Calculated properties

ScGd3C (space group Pm-3m); PBEsol+SOC; net magnetization: 4.6 μ_B/atom
Al2MnSi (space group P6_3/mmc); WC; calculated VBM–CBM gap: 0.0 eV
Al2InAs3 (space group Imm2); DFT-HSE06; calculated VBM–CBM gap: 1.9 eV
Al7As5Sb2 (space group I-4m2); DFT-PBEsol; electron effective mass m*: 0.18 m_e
KAu2SbSe4 (space group I-42m), on the lattice of KAg2SbSe4; HISS; DOS within ~0.2 eV of EF: 0.016 states/eV per atom
Co2MoTa3 (space group Fmm2); DFT-r2SCAN; mass per unit volume: 14.03 g cm⁻³; average nearest-neighbour interatomic distance: 2.538 Å; cell parameter a: 4.911 Å; b-axis lattice constant: 8.640 Å; cell length c: 8.445 Å; average distance from the Mo site to its 15 nearest neighbors: 2.948 Å
half-Heusler IrNbGe (space group F-43m); RPA@r2SCAN; formation energy from the elements: -0.6 eV/atom
PtTeO3 (space group P2_1/m); r2SCAN+rVV10; mh* (harmonic average over directions): 1.721 m_e; highest Γ-point phonon frequency of the simulation cell: 726.1 1/cm
BiIn2SbSe4 (space group P2/m), -0.8% (001) biaxial strain; DFT-r2SCAN; mean atomic volume: 28 Å³ per atom
Ni3CuMo2Ti6 (space group I4mm); DFT-r2SCAN; mass per unit volume: 6.946 g cm⁻³; average nearest-neighbour interatomic distance: 2.622 Å; cell parameter a: 4.408 Å; cell length c: 17.68 Å; Cu–neighbour distance averaged over the 14 closest atoms: 2.820 Å; Ni–neighbour distance averaged over the 14 closest atoms: 2.816 Å
Hg3CdSTe3 (space group Amm2); DFT-r2SCAN; mean atomic volume: 33 Å³ per atom
Rb2PtI6 (space group Fm-3m); rev-vdW-DF2; mean atomic volume: 39 Å³ per atom; vs experiment: volume 39.20 Å³/atom (diffraction)
Sc2PdSi2 (space group P4/mbm); DFT-HSE06; calculated VBM–CBM gap: 0.0 eV
AlScBeSe4 (space group I-4); PET-OMAD-S (machine-learned potential); isotropic shear modulus μ (Hill approximation): 13.97 GPa; Young's modulus (Voigt–Reuss–Hill average): 37.43 GPa; c11: 54.91 GPa; c12: 26.62 GPa; c13: 35.32 GPa; c33: 46.61 GPa
Au4Rb2K4BrCl (space group I-4m2); DFT-PBEsol; formation energy from the elements: -0.7 eV/atom
Cu2V3 (space group I4/mmm), at 3 GPa; r2SCAN+D3(BJ); calculated VBM–CBM gap: 0.0 eV
Be2Si2As3P (space group C2); PET-OMat-S (machine-learned potential); mean atomic volume: 19 Å³ per atom
Mo2ZrTe6 (space group P-31m); DFT-HSE06; calculated VBM–CBM gap: 0.0 eV
V2WC2Si (space group P6_3/mmc); DFT-HSE06; bulk elastic modulus: 261 GPa
CuAu3 (space group P4/mmm); r2SCAN+SOC; DOS within ~0.2 eV of EF: 0.267 states/eV per atom
Sr3Ra3S2O4 (space group P-1); SCAN+rVV10; mean atomic volume: 24 Å³ per atom
BiAlBa2O6 (space group Fm-3m); DFT-PBEsol; formation energy from the elements: -2.3 eV/atom
ordered GeS1.5Te0.5 (space group P3m1), in the Hf2S3Te lattice; r2SCAN+rVV10 (remark: without LO-TO splitting); maximum zone-center phonon frequency (no LO-TO splitting): 340 1/cm
hexagonal Co2Ge (space group P63/mmc); DFT-HSE06 (remark: doubtful: a missing or small moment may come from starting with too little spin, or none); formation energy from the elements: 0.3 eV/atom